Task: estimate the HSE06+D3(BJ) result for V2S (P4/nmm).
Answer: cell volume per atom 12.6 Å^3/atom

Q: What does PET-OMat-S (machine-learned potential) give for W₃Si₄ (I4/mmm, no. 139)?
A: The bulk modulus B is 222 GPa.

Q: What does MS-PBEl give for BaAu₂Sn₂ (I4/mmm, no. 139) (+1.5% shear deformation between [110] and [001])?
A: The electronic density of states near the Fermi level (within about 0.2 eV) is 0.443 states/eV per atom, the strain energy per atom is 0.615 meV per atom and the tangential stress is 0.502 GPa.

Task: estimate the PET-OMat-S (machine-learned potential) result for Ga₃NAs₂ (P3m1, no. 156) (remark: without LO-TO splitting).
Answer: maximum zone-center phonon frequency (no LO-TO splitting) 535 cm⁻¹

Experiment gives MgO2 (Pa-3) an optical gap of 4.41 eV (nanostructure, UV-Vis absorption).
Q: What does r²SCAN give for MgO2 (Pa-3) (-3% uniaxial strain along [001])?
A: The calculated direct gap Eg,dir is 4.790 eV.

Q: What does r²SCAN give for Cd₂MgS₃ (P6₃mc, no. 186)?
A: The formation energy per atom is -1.11 eV atom⁻¹.

Q: What does HSE06 give for half-Heusler ZrCoAs?
A: The calculated energy gap is 1.88 eV.

Q: What does HSE06 give for PtPd₅GeSi₂ (Amm2, no. 38)?
A: The calculated energy gap is 0.00 eV.

Task: estimate the vdW-DF-cx result for CsGeH3 (R3m).
Answer: hole conductivity effective mass (directional harmonic mean) 0.387 m₀

Q: What does GGA-PBEsol give for CaIn₄Sb₂ (R3̄m, no. 166) (remark: without LO-TO splitting)?
A: The maximum zone-center phonon frequency (no LO-TO splitting) is 167 cm⁻¹.

Q: What does r²SCAN give for RbBaSrO₆Br (R3m, no. 160) (same cell size and shape as RbBaSrO₆I) (remark: without LO-TO splitting)?
A: The maximum zone-center phonon frequency (no LO-TO splitting) is 608 cm⁻¹.

Task: estimate the PET-OMat-S (machine-learned potential) result for CsBiS₂ (R3̄m, no. 166) (remark: without LO-TO splitting).
Answer: maximum zone-center phonon frequency (no LO-TO splitting) 240 cm⁻¹

Q: What does rVV10 give for TaPt₅ (Cmmm, no. 65) (under 2 GPa)?
A: The calculated energy gap is 0.00 eV.

Task: estimate the r2SCAN+D3(BJ)-ATM result for Nb₃CuAg (I4mm, no. 107).
Answer: electronic density of states near the Fermi level (within about 0.4 eV) 0.580 states/eV per atom and mixing energy relative to Nb₃Cu₂ and Nb₃Ag₂ in the I4/mmm structure 13.24 meV per atom

Task: estimate the GGA-PBEsol result for GeSiCSn (Cc, no. 9).
Answer: cell volume per atom 17.7 Å^3/atom

Q: What does r2SCAN+D4 give for BaZnS₂O₈ (R3̄, no. 148)?
A: The static dielectric constant is 8.5.